{"formula": "HfZrS4", "sg": "C2/m", "xc": "MACE-MPA-0+D3(BJ) (machine-learned potential)", "atomic volume [Å^3/atom]": 21.8}
{"formula": "orthorhombic ScNbGa2Sb2", "sg": "Amm2, #38", "xc": "DFT-PBEsol", "atomic volume [Å^3/atom]": 19.4}
{"formula": "monoclinic Ti2WSi3Ge3", "sg": "C2, #5", "xc": "DFT-PBEsol", "atomic volume [Å^3/atom]": 14.4}
{"formula": "monoclinic ordered Ga0.25Al0.75P", "sg": "Cc, #9", "xc": "PET-OMat-S (machine-learned potential)", "atomic volume [Å^3/atom]": 20.9}
{"formula": "hexagonal GeO2", "sg": "P6_422, #181", "xc": "DFT-PBEsol", "atomic volume [Å^3/atom]": 16.7, "measured": "GeO2 (P42/mnm): volume 9.20 Å³/atom (diffraction)"}
{"formula": "willemite-II Si3N4", "sg": "I-43d, #220", "xc": "vdW-DF-cx", "atomic volume [Å^3/atom]": 9.8, "measured": "Si3N4 (P63/m): volume 10.42 Å³/atom (diffraction)"}
{"formula": "orthorhombic ZrGeSi", "sg": "F222, #22", "xc": "PET-OMat-S (machine-learned potential)", "atomic volume [Å^3/atom]": 17.6}
{"formula": "tetragonal CoRuCu2Al8", "sg": "I4/mmm, #139", "xc": "DFT-PBEsol", "atomic volume [Å^3/atom]": 15.8}
{"formula": "AgO4I", "sg": "I-42m", "xc": "SevenNet-l3i5 (machine-learned potential)", "atomic volume [Å^3/atom]": 17.8, "measured": "AgO4I (I41/a): volume 14.51 Å³/atom (diffraction)"}
{"formula": "4H-Cu", "sg": "P6_3/mmc, #194", "xc": "PBEsol+D3(BJ)", "atomic volume [Å^3/atom]": 10.8, "measured": "Cu (Fm-3m): volume 11.81 Å³/atom (diffraction)"}
{"formula": "InGaAl2P4", "sg": "Pm", "xc": "MACE-MPA-0 (machine-learned potential)", "atomic volume [Å^3/atom]": 22.2}
{"formula": "face-centered cubic Tc", "xc": "DFT-PBE", "atomic volume [Å^3/atom]": 14.5, "measured": "Tc (P63/mmc): volume 14.30 Å³/atom (diffraction)"}
{"formula": "monoclinic Hf2ZrN2", "sg": "P2/m, #10", "xc": "PET-MAD-S 1.6 (machine-learned potential)", "atomic volume [Å^3/atom]": 14.1}
{"formula": "tetragonal HfZrCN", "sg": "P4/mmm, #123", "xc": "PET-OMat-S (machine-learned potential)", "atomic volume [Å^3/atom]": 12.3}
{"formula": "rock-salt ZrC", "sg": "Fm-3m, #225", "xc": "r2SCAN+D3(BJ)-ATM", "atomic volume [Å^3/atom]": 13.0, "measured": "volume 12.98 Å³/atom (298 K, diffraction)"}
{"formula": "c-BN", "xc": "DFT-PBEsol", "atomic volume [Å^3/atom]": 5.9, "measured": "volume 5.91 Å³/atom (diffraction)"}
{"formula": "tetragonal Tl2CdSnTe4", "sg": "I-42m, #121", "xc": "DFT-PBE", "atomic volume [Å^3/atom]": 34.5, "measured": "volume 32.02 Å³/atom (175 K, diffraction)"}
{"formula": "rhombohedral PbMgSSe", "sg": "R3m, #160", "xc": "DFT-PBEsol", "atomic volume [Å^3/atom]": 22.9}
{"formula": "rhombohedral Sc2In2AlN5", "sg": "R3m, #160", "xc": "DFT-PBEsol", "atomic volume [Å^3/atom]": 11.2}
{"formula": "tetragonal ordered Sn0.25Si0.25Ge0.5", "sg": "P-4m2, #115", "xc": "DFT-PBEsol", "atomic volume [Å^3/atom]": 24.6}
{"formula": "Th2SiGe", "sg": "Pmc21", "xc": "DFT (r2SCAN)", "atomic volume [Å^3/atom]": 25.1}
{"formula": "hexagonal HfAl", "sg": "P-6m2, #187", "xc": "PET-OMat-S (machine-learned potential)", "atomic volume [Å^3/atom]": 19.6}
{"formula": "monoclinic HfWO5", "sg": "Pm, #6", "xc": "DFT-PBEsol", "atomic volume [Å^3/atom]": 13.6}
{"formula": "trigonal ordered Cd0.5Hg0.5Te", "sg": "P3m1, #156", "xc": "PET-OMat-S (machine-learned potential)", "atomic volume [Å^3/atom]": 36.7}
{"formula": "KLuF4", "sg": "R-3m", "xc": "DFT-PBEsol", "atomic volume [Å^3/atom]": 15.2}
{"formula": "zinc-blende NbN", "sg": "F-43m", "xc": "DFT-PBE", "atomic volume [Å^3/atom]": 13.5, "measured": "NbN (Fm-3m): volume 10.50 Å³/atom (diffraction)"}
{"formula": "monoclinic Ga5AlP2NAs3", "sg": "Pm, #6", "xc": "PET-MAD-S 1.6 (machine-learned potential)", "atomic volume [Å^3/atom]": 19.8}
{"formula": "orthorhombic MnVO4", "sg": "Cmmm, #65", "xc": "DFT-PBEsol", "atomic volume [Å^3/atom]": 9.5}
{"formula": "HfSiO4", "sg": "I41/amd", "xc": "DFT-PBEsol", "atomic volume [Å^3/atom]": 10.8, "measured": "volume 10.73 Å³/atom (diffraction)"}
{"formula": "monoclinic In3Al2GaN6", "sg": "Cm, #8", "xc": "DFT (r2SCAN)", "atomic volume [Å^3/atom]": 13.1}
{"formula": "orthorhombic TiNiSi", "sg": "Pnma", "xc": "PET-OMat-S (machine-learned potential)", "atomic volume [Å^3/atom]": 13.2, "measured": "volume 13.19 Å³/atom (diffraction)"}
{"formula": "Si4Ge3C", "sg": "P-43m", "xc": "DFT-PBE", "atomic volume [Å^3/atom]": 18.6}